Computed values

LaRh2As2 in I4/mmm, #139 by r2SCAN → calculated band gap 0.0 eV; vs measured: LaRh2As2 (tetragonal CaBe2Ge2-type, P4/nmm): band gap = 0 eV (metallic, no gap)
CaMg30MnO32 in P4/mmm, #123 by r²SCAN+U shifted to the HSE06 gap → onset of direct absorption at 1 per μm 6.31 eV, calculated onset above band gap 2.53 eV, onset of direct absorption at 10 per μm 6.82 eV, direct absorption at 589 nm 0.00 per μm, efficiency of an ideal solar cell 0.5 μm thick by direct absorption 0.0 %
Sr2LaCu3O6 in P4/mmm, #123 by r2SCAN → hole mass (in the ab plane) 3.5 m_e
Sr3Mn2GaO9 in P-3m1, #164 by r²SCAN+U → mean Bader basin volume (Sr) 14.9 Å³, mean Bader basin volume (Mn) 6.5 Å³, mean Bader basin volume (Ga) 6.5 Å³, mean Bader basin volume (O) 11.7 Å³
Ca3ZnIn in Cmcm by r2SCAN → resistivity times mean free path along worst axis 20.8 ×10⁻¹⁶ Ω m²
La2EuS4 in I-42d, #122 by r2SCAN → distance to the next valence band of its spin 0.00 eV, distance to the valence top of the other spin 2.13 eV
MgIrIn4 in Pmma, #51 by r2SCAN → electrons per atom (filled shells, Ir 5d) 8.2, band centre from the Fermi level (filled shells, Ir 5d) -2.82 eV, electrons per atom (filled shells, In 5s) 1.1, band centre from the Fermi level (filled shells, In 5s) -5.80 eV, electrons per atom (filled shells, In 5p) 2.2, band centre from the Fermi level (filled shells, In 5p) -3.50 eV
AgBi5Te8 in F-43m, #216 by r²SCAN+rVV10 shifted to the HSE06 gap → refractive index at long wavelengths 3.92, electronic permittivity 15.4, refractive index at 589 nm 5.00, onset of direct absorption at 1 per μm 1.41 eV, calculated onset above band gap 0.26 eV, onset of direct absorption at 10 per μm 1.53 eV
ScCo4In in P63mc, #186 by r²SCAN with spin–orbit coupling → magnetic anisotropy constant 0.53 MJ/m³, magnetic anisotropy energy 0.069 meV per magnetic atom, magnetic anisotropy field 1.4 T, magnetic hardness parameter 0.88, bound on the energy product 169 kJ/m³, spin magnetisation 0.92 T
C14H14Br2N6O in P-1 by r²SCAN+rVV10 → energy above hull 280 meV/atom, cohesive energy 4.81 eV/atom, density 1.86 g/cm³
Ba3AsP in P21/c, #14 by r²SCAN+rVV10 → nearest neighbours (Ba–As) 3.14 Å, nearest neighbours (Ba–P) 3.27 Å
Sr2PtZnN in P21/m, #11 by r2SCAN → interband ε2 (0.5 eV) 13, interband ε2 (0.75 eV) 8.2, interband ε2 (1 eV) 5.4, interband ε2 (1.25 eV) 3.4, interband ε2 (1.5 eV) 2.6, interband ε2 (2 eV) 8.4